## YSeH (space group P6̄m2, no. 187), -1.2% axial strain in the [112̄0] direction
GGA-PBEsol results
c-axis lattice parameter: 3.853 Å
ρ: 5.908 g/cm3
average nearest-neighbor distance: 2.414 Å
shortest H–X distance (X in the first shell): 2.172 Å
longest H–X distance (X = first-shell neighbor): 2.188 Å
mean lateral strain ε_lat: 0.243 %
lab value: unstrained YSeH (P-6m2): c = 3.888 Å

## ordered In₀.₅Al₀.₅Sb (space group R3m, no. 160)
SevenNet-l3i5 (machine-learned potential) results
volume: 33.2 Å³/atom

## SnPbS4 (space group P3m1)
HSE06 results
calculated minimum direct band gap: 1.466 eV

## ordered Cd₀.₅Hg₀.₅Te (space group P3m1, no. 156), P3m1 configuration, 50% heteroatomic pairs
PET-MAD-S 1.6 (machine-learned potential) results
volume: 35.4 Å³/atom

## ordered In₀.₂₅Ga₀.₂₅Al₀.₅N (space group P3m1, no. 156), ε_biax = +2% in the (0001) plane
PET-OMat-S+D3(BJ) (machine-learned potential) results
volume: 12.3 Å³/atom

## 1T-LiTiS2 (space group P-3m1)
GGA-PBEsol results
basal-plane ρλ: 10.48 10⁻¹⁶ Ω m²
product of resistivity and electron mean free path along the c direction: 51.41 10⁻¹⁶ Ω m²

## ReSb₄ (space group P1̄, no. 2), ε_biax = +1% in the (100) plane
GGA-PBEsol results
density of electronic states g(E) within roughly 0.2 eV on either side of the Fermi level: 0.369 states/eV per atom
E_strained − E_unstrained: 2.543 meV atom⁻¹
average in-plane stress (tensile positive): 1.524 GPa

## Sr₂NbTiO₆ (space group P4/mmm, no. 123), -1.5% biaxial (001) strain at constant perpendicular cell length
SevenNet-l3i5 (machine-learned potential) results
E_strained − E_unstrained: 7.742 meV atom⁻¹
average in-plane stress (tensile positive): -6.633 GPa